First-principles data

KCo4Sb12 (Im-3) by DFT (r2SCAN) => E_form -0.17 eV per atom
aluminum monosulfide (No. 194) by PBEsol, with the gap widened to HSE06's => electronic part of the relative permittivity after widening the bandgap to that of HSE06 5.4, total (electronic + ionic) dielectric constant with the gap shifted to that of HSE06 7.2
Pd5InTe (P4/mmm) by DFT (r2SCAN) => bulk modulus B_0 138 GPa
Sc₃SbTe₂ (No. 71) by the Boltzmann equation for a metal (on r²SCAN's electron-phonon coupling, with PBEsol's spin-orbit correction) => conduction-electron mean free path at 300 K calculated with r2SCAN plus any correction for spin-orbit interaction 4.8 nm, resistivity due to electron-phonon scattering at 300 K 33.38 uOhm cm, r2SCAN resistivity of a square wire of width 8 nm at 300 K, including any spin-orbit correction 38.2 uOhm cm, electron transport relaxation time τ_tr at 300 K (Drude model, r2SCAN, incl. any SOC correction) 8.7 fs, resistivity anisotropy ρ_max/ρ_min (r2SCAN, with any spin-orbit correction) 1.44, r2SCAN electron-phonon resistivity at 300 K in the lowest-resistivity direction, including any SOC correction 28.81 uOhm cm
ScLaNaSbO₆ (No. 7) by hybrid DFT (HSE06) => net magnetic moment μ 0.00 μB/atom
ordered Rb₀.₅Na₀.₅TaO₃ (No. 123) by r²SCAN+rVV10 => net magnetic moment μ 0.00 μB/atom
AlCu₂BS₄ (No. 82), V_{S} center by r²SCAN, against HSE06's band edges => donor depth below E_c 2.30 eV, energy of the defect's acceptor level (E_VBM = 0) 2.25 eV, deepest defect level measured from the nearest band edge 0.76 eV
CaMg₃C₄O₁₂ (No. 148) by DFT (r2SCAN) => average volume per atom 10.0 Å^3/atom; vs experiment: CaMg3C4O12 (R32): volume = 10.20 Å³/atom (diffraction)
RbMoSbO6 (Ima2) by DFT (r2SCAN) => lattice thermal conductivity κ_a at 300 K from r2SCAN BTE calculations 2.37 W/m-K, r2SCAN lattice thermal conductivity κ_L in the b direction at 300 K from the phonon Boltzmann equation 1.98 W/m-K, c-axis lattice thermal conductivity at 300 K from the Boltzmann transport equation with r2SCAN 1.63 W/m-K, Λ_50 at 300 K (phonon BTE, r2SCAN) 3.4 nm, κ_L (avg., isotopically pure, 300 K, r2SCAN-BTE) 2.00 W/m-K, proportion of heat-carrying phonon scattering due to four-phonon interactions in an r2SCAN BTE calculation at 300 K 13.0 %
lanthanum diphosphide (No. 9) by AMSET without the carriers' screening of phonons (r²SCAN's bands fitted to HSE06's, with spin-orbit coupling) => μ_n at 600 K from AMSET 31 cm²/Vs, AMSET-calculated power factor (PF) at 600 K, maximised over electron concentration 8.2 μW/(cm K²), AMSET thermopower at n = 10¹⁹ cm⁻³ and T = 600 K -316 μV/K, ZT at optimal n-type doping (T = 600 K, assumed κ_L) 0.37, μ_e (AMSET, 600 K, second-best axis) 35 cm²/Vs, inverse electron lifetime due to polar phonons in the impurity-free crystal at 600 K 89.4 per ps
ReCrSrO₆ (No. 149) by Boltzmann equation in r²SCAN => proportion of κ_L due to wave-like phonon tunnelling at 300 K (Boltzmann equation, r2SCAN) 3.87 %, average frequency-normalised phonon broadening at 300 K at the r2SCAN level 1.8 %
Zr₈C₂N₃ (No. 12) by r²SCAN with the coupling to phonons => γ (r2SCAN) 21.29 mJ/(mol K²)
DyAgHg (P63/mmc) by DFT (r2SCAN) (remark: 4f moments left out) => net magnetic moment μ 0.00 μB/atom
Mn3NiP2 (Pmc21) by r²SCAN, with independent particles => film extinction coefficient at 193 nm 1.94, film refractive index at 193 nm 2.02, absorber thickness for OD = 3 at λ = 193 nm 54 nm
SnGa₄Sb₂Se (No. 121), temperature: 600, carriers: electrons, doping: 19 by DFT (r2SCAN) => computed band gap including spin-orbit coupling 0.23 eV
YRu4Sn6 (I-42m) by DFT (r2SCAN) => average volume per atom 21.0 Å^3/atom
Sn₂ZrO₆ (No. 162) by a fit to the RPA's screening (on r²SCAN's bands) => inverse screening length 1.44 Å⁻¹
PdLuP(210) (No. 62) by r²SCAN+rVV10 => ionization potential (IP) 3.84 eV
Ge₄SiS₆ (No. 9) by DD-r²SCANH with spin-orbit coupling => computed energy gap 2.39 eV
MoTeSe (No. 164) by AMSET without the carriers' screening of phonons (r²SCAN's bands fitted to HSE06's, with spin-orbit coupling) => μ_n at 900 K from AMSET 47 cm²/Vs, AMSET-calculated power factor (PF) at 900 K, maximised over electron concentration 71.7 μW/(cm K²), AMSET thermopower at n = 10¹⁹ cm⁻³ and T = 900 K -554 μV/K, ZT at optimal n-type doping (T = 900 K, assumed κ_L) 2.85, μ_e (AMSET, 900 K, second-best axis) 50 cm²/Vs, inverse electron lifetime due to polar phonons in the impurity-free crystal at 900 K 23.3 per ps
IrSb₂ (No. 14) by r²SCAN, without spin-orbit coupling, at 300 K => m*_DOS,e 2.20 m_0, valence-band DOS effective mass 0.96 m_0
Zn₄NaSb₃(101̄2) (No. 194) by r²SCAN+rVV10 => surface energy 0.49 J/m2
CrB-type tungsten monoboride(010) by DFT (r2SCAN) => surface energy 2.61 J/m2
VTi₂O₅ (No. 15), gap: HSE06, wavelength: 193, period: 100, width: 30, height: 200 by Meep, on r²SCAN+U with the gap of HSE06 => WGP ER (λ = 193 nm) 54.5 dB, wire-grid transmittance T at λ = 193 nm 19 %
type-I clathrate Ge₁₉Sb₄I₄(100) by DFT (r2SCAN) => surface energy 0.69 J/m2
AlBaGeF (No. 129) by DFT (r2SCAN) => average volume per atom 22.1 Å^3/atom
IrScSb (No. 62) by DFT (r2SCAN) => average volume per atom 19.4 Å^3/atom
BaHf(BO3)2 (R-3c) by DFT (r2SCAN) => shear modulus μ 38 GPa, Young's modulus of elasticity 101 GPa
ScB₃O₆(101̄) (No. 5) by DFT (r2SCAN) => surface energy 0.79 J/m2
double perovskite IrLuBa₂O₆ by Meep, on r²SCAN => WGP ER (λ = 248 nm) 4.6 dB, wire-grid transmittance T at λ = 248 nm 85 %
TiSnO4 (I41md) by r²SCAN+rVV10 => average volume per atom 11.2 Å^3/atom
Cr₂Ba₃Se₆ (No. 167) by DFT (r2SCAN) => E_form -1.66 eV per atom